DFT results

NaCuO in I4/mmm; the study of doping limits (r²SCAN, against HSE06's band edges); p-type pinning energy relative to the VBM -0.32 eV; E_CBM − E_pin for n-type doping -0.05 eV
Ba2CaO3 in P-3m1, He_i; r2SCAN; He–host binding energy for a single guest atom -1.05 eV; change in cell volume induced by one extra helium atom 4.9 Å3; Δμ_tot of the cell upon incorporation of a single He atom 0.00 Bohr magnetons
PdB12S11O54 in P1; r²SCAN+rVV10; G 37 GPa; Young's modulus 84 GPa
(0001)-oriented SrCu surface in P63/mmc; the study of adsorption in the RPA (on RPBE's orbitals and structures); RPA site-preference energy of CO (top minus best other site) 0.19 eV
MnB2O4 in P21/c, neutral V_O, O-rich chemical potentials; r²SCAN+U; E_f 6.5 eV
MgSiO3 in Pbca, Cr on Si's site; the study of a defect (r²SCAN, against HSE06's band edges); defect formation energy at mid-gap under the most favorable growth conditions 0.78 eV
potassium plumbite (K2PbO2) in P-1, (010) surface plane; r²SCAN+rVV10; surface energy 0.3 J/m^2
LiNb8O14 in Pbam; r2SCAN; theoretical bandgap energy 0.0 eV
orthorhombic barium orthosilicate; r²SCAN+rVV10; formation energy -3.3 eV/atom; vs measured: formation enthalpy = -2287.8 kJ/mol (298 K)
W3Al2GeSi3 in C2; r2SCAN; bulk modulus 209 GPa
PdGa in P213; r2SCAN; formation energy -0.7 eV/atom; vs measured: formation enthalpy = -143 kJ/mol (give or take 0.024, by high-temperature direct synthesis calorimetry)
monoclinic zirconium dioxide, Y_Zr; the study of a defect (r²SCAN, against HSE06's band edges); defect formation energy at mid-gap under the most favorable growth conditions 0.11 eV
Sr4Ti5Si4O22 in C2/m; r²SCAN+U; formation energy -3.4 eV/atom
MnCo3Ge2 in Pmma; r2SCAN; formation energy 0.0 eV/atom
ErBiO3 in Ibca, nonmagnetic calculation; r2SCAN (remark: 4f levels left out); theoretical bandgap energy 2.6 eV
Ag2CdSiS4 in Pmn21; HSE06; theoretical direct gap Eg^dir 2.23 eV; theoretical band gap with SOC 2.23 eV; vs measured: band gap = 2.56 eV (powder, diffuse reflectance)
BaPb2Cl6 in P-31m; r²SCAN+rVV10; G 6 GPa; Young's modulus 17 GPa
(130)-oriented Ti4GeN2 surface in Cmcm; r2SCAN; r2SCAN Ead(CO) -2.446 eV
Nb2Se in P4/nmm; optB86b-vdW; E_exf per unit area 34.1 meV Å⁻²
6H-silicon carbide in P63mc, As_Si; the study of a defect (r²SCAN, against HSE06's band edges); defect formation energy at mid-gap under the most favorable growth conditions 1.56 eV
Ca7NiSc16Se32 in C2/m; HSEsol (remark: the magnetic order is undecided); net magnetic moment μ 0.0 μ_B/atom
spinel zinc manganite; HSE06; theoretical bandgap energy 3.1 eV; vs measured: band gap = 1.7 eV (spinel, p-type)
(001)-oriented La3In2 surface in Immm; r2SCAN; E_vac − EF 2.3 eV
Ba3TaNbO7 in I4mm, neutral V_O; r2SCAN; ΔM_tot per vacancy 0.19 Bohr magnetons